Formula  Space group  Functional  Formation enthalpy [eV/atom]  observed
Pt4Ga3  P4/mmm  r²SCAN  -0.56  -
Cs2AgCuO2  P21/c  r²SCAN  -0.96  -
SrCa2P2  P-3m1  LAK  -1.32  -
CuCr2B2O10  C2  PBE  -1.75  -
Sr2PbO4  Pbam  PBE  -2.05  formation enthalpy = -1565 kJ/mol (powder, 298.15 K, isoperibol solution calorimetry in 6M HCl)
inverse perovskite Rb3AuO  -  r²SCAN  -0.75  -
BaSrBi2O6  Cm  HSE06  -1.77  -
Na4FeO5  P4/n  r²SCAN+U  -1.44  -
NaFePdF6  R3  r²SCAN+rVV10  -2.31  -
Ra2FeRuO6  P-6m2  r²SCAN+U  -2.16  -
LiI  R-3  HSE06  -1.33  LiI (Fm-3m): formation enthalpy = -64.8 kcal/mol (single crystal, 298 K)
m-Li2ZrO3  -  r²SCAN0  -3.01  formation enthalpy = -1760.2 kJ/mol (298.15 K)
Gd3AsO3  C2/m  r²SCAN  -3.10  -
SrCuScS3  P21/m  HSEsol  -1.85  -
SrTh2I6  P-3m1  r²SCAN+rVV10  -1.40  -
Cs2Cr3S4  Fmm2  PBE  -0.81  -
NbBeC  P-6m2  r²SCAN  -0.25  -
Tl4HfS4  I-4  PBE  -0.74  -
V3Rh  Pm-3n  PBE  -0.33  -
La2Fe3Co3Ge2  P-4m2  r²SCAN  -0.10  -
CaCdB2O5  Pc  r²SCANh  -2.58  -
LuCo2Be4  P42/mnm  r²SCAN  -0.06  -
CsRb3NaAu5  P4mm  r²SCAN  -0.28  -
TiAuB  Cmcm  r²SCAN  -0.72  -